Calculated properties

With r²SCAN, we obtain for GaCuPdLa [R3m] a cell volume per atom of 20.3 Å³/atom. With HSE06, we obtain for GaV3C2 [P63/mmc] a cell volume per atom of 10.6 Å³/atom. With r²SCAN, we obtain for Ga2SrS2Se2 [Cccm] a lowest optical phonon frequency at Γ (imaginary shown as negative) of 52.85 1/cm. With LDA, we obtain for Tl4H2SeSBr2 [Pm] a direction-averaged hole mass mh (harmonic mean) of 0.350 m0. With rVV10, we obtain for SnZrTe4 [P3m1] an elastic constant C33 of 30.99 GPa, an elastic constant C44 of 3.76 GPa and a νH of 0.362. With BEEF-vdW, we obtain for Mg2ScSn [P4/mmm] a mean density of states in a window of roughly ±0.2 eV centred on EF of 0.389 states/eV per atom, an average band velocity magnitude at EF of 6.239 10⁵ m/s, a modulus of rigidity (Hill average) of 41.23 GPa, an E_Hill of 99.13 GPa, an elastic constant C11 of 101.1 GPa and an elastic constant C12 of 45.57 GPa. Calculations on Sr4S3Se [P4/mmm] (at 0.5 GPa) with r²SCAN yield a lowest optical phonon frequency at Γ (imaginary shown as negative) of 57.58 1/cm, a relative permittivity εr (electronic contribution, averaged over directions) of 4.395, a long-wavelength refractive index n∞ averaged over polarisation directions of 2.096 and an extraordinary minus ordinary refractive index of -0.002. With LDA, we obtain for TiSiO4 [Cmmm] (remark: doubtful) a relative permittivity εr (electronic contribution, averaged over directions) of 5.726 and a long-wavelength refractive index n∞ averaged over polarisation directions of 2.393. With r²SCAN, we obtain for GaAlP2 [P-4m2] (+0.5% biaxial strain in the (001) plane) (remark: without LO-TO splitting) a highest Γ-point phonon frequency of 438 1/cm. With r²SCAN, we obtain for TaTi3Ge2 [I4mm] (remark: without LO-TO splitting) a highest Γ-point phonon frequency of 371 1/cm. Measurements on AlN (F-43m) find a highest zone-centre phonon of 646 cm⁻¹ (film, infrared spectroscopic ellipsometry). Calculations on AlN [F-43m] (at 6 GPa) with r²SCAN (remark: without LO-TO splitting) yield a highest Γ-point phonon frequency of 694 1/cm. Calculations on Zn2BeO3 [Imm2] with SCAN+rVV10 yield a formation energy from the elements of -2.09 eV per atom. Calculations on TiZrTe4 [P2/m] (+5.4% shear strain between [010] and [100]) with r2SCAN+D3(BJ) yield a mean nearest-neighbour distance of 2.799 Å, a distance from titanium to the closest atom in its first coordination shell of 2.776 Å and a longest center-to-vertex distance in the Ti coordination polyhedron of 2.798 Å. Calculations on CdAsP [P3m1] with HISS yield a calculated band gap of 0.00 eV. With HSE12s, we obtain for Ir3Ni [Pm-3m] (remark: doubtful) a cell volume per atom of 13.4 Å³/atom. With rVV10, we obtain for PdPtSe4 [P21/c] (+3% biaxial strain in the (001) plane) (remark: without LO-TO splitting) a highest Γ-point phonon frequency of 220 1/cm.